| crystal | experiment | method | Voigt–Reuss–Hill shear modulus [GPa] | modulus of elasticity (Hill average) [GPa] | stiffness matrix element C11 [GPa] | stiffness matrix element C12 [GPa] | stiffness matrix element C44 [GPa] | ν (Hill average) |
|---|---|---|---|---|---|---|---|---|
| cubic BP | shear modulus 136 GPa, Young's modulus 324 GPa, C11 315 GPa (293 K), C12 100 GPa (zincblende, 298 K, Brillouin scattering), C44 160 GPa (zincblende, 298 K, Brillouin scattering), Poisson's ratio 0.15 (polycrystal, derived from nanoindentation modulus and X-ray bulk modulus) | MACE-MPA-0 (machine-learned potential) | 94.77 | 234.7 | 213.5 | 117.5 | 149.0 | 0.238 |